DFT results

| crystal | symmetry | system | theory | calculated VBM–CBM gap [eV] | experiment |
|---|---|---|---|---|---|
| ordered InP0.8Sb0.2 | I-4m2, tetragonal | (001)-plane biaxial strain: -2% | HSE | 0.72 | - |
| InY3S | Pm-3m, cubic | - | HSE | 0.00 | - |
| Sn2Ge3SeTe4 | R3m, rhombohedral | (11-20)-plane biaxial strain: -1.6% | revPBE0+SOC | 0.68 | - |
| Sr6SSe3Te2 | C2/m, monoclinic | keeping the Ba6SSe3Te2 lattice | MS-PBEl | 2.67 | - |
| MgSbSe2I | C2/m, monoclinic | ε_[100] = +1.6%, uniaxial | HSE | 1.94 | - |
| YHf2Rh3 | P4/mmm | - | GGA-PBEsol | 0.00 | - |
| AuMoHf2 | P4/mmm, tetragonal | - | r²SCAN | 0.00 | - |
| KHI2 | C2/c, monoclinic | - | HSE | 4.68 | - |
| SnCdF6 | P312, trigonal | - | DD-RSH-CAM | 10.21 | - |
| Ag2Ca | Imma, orthorhombic | (010)-plane biaxial strain: -1.5% | LDA | 0.00 | - |
| CdCu2SiSeTe3 | Cm, monoclinic | - | r2SCAN0+SOC | 2.03 | - |
| ZnTe | F-43m | - | HSE | 2.24 | band gap 2.26 eV (cubic, 300 K) |
| Al2InSc2N5 | R-3m, rhombohedral | (0001)-plane biaxial strain: -3.6%, cell clamped out of plane | GGA-PBEsol | 0.53 | - |
| Zn2Hg2CdSe5 | R3m, rhombohedral | - | HISS+SOC | 0.96 | - |
| CdZn5Te5Se | Cm, monoclinic | - | WC | 0.60 | - |
| AlGaIn3As5 | R3m, rhombohedral | - | HSE | 0.66 | - |
| Ga2Ru | Fddd, orthorhombic | pressure: 1.5 GPa | HSE | 0.57 | Ga2Ru (Fddd) at ambient pressure: band gap 0.36 eV (polycrystal, 95% dense, Arrhenius fit of resistivity above 500 K) |
| Cu2Al2SeS3 | C2 | - | rev-vdW-DF2 | 1.54 | - |
| chalcopyrite ZnSiN2 | - | - | HISS | 5.30 | - |
| InSc2N3 | P-3m1, trigonal | ε_[0001] = +1%, uniaxial | DD-PBE0 | 1.68 | - |
| SiC2N4 | Pn-3m, cubic | pressure: 2 GPa | r²SCAN | 4.86 | - |
| zircon-type ZrSiO4 | - | (110)-plane biaxial strain: +3% | GGA-PBEsol | 4.47 | unstrained ZrSiO4 (body-centred tetragonal, I41/amd): band gap 6.5 eV (approximate experimental value) |
| velikite (SnHgCu2S4) | - | - | r²SCAN | 0.00 | band gap 0.83 eV (powder, UV/Vis/NIR diffuse reflectance) |
| PtMo3GeSi3 | P4mm, tetragonal | - | r2SCAN+SOC | 0.00 | - |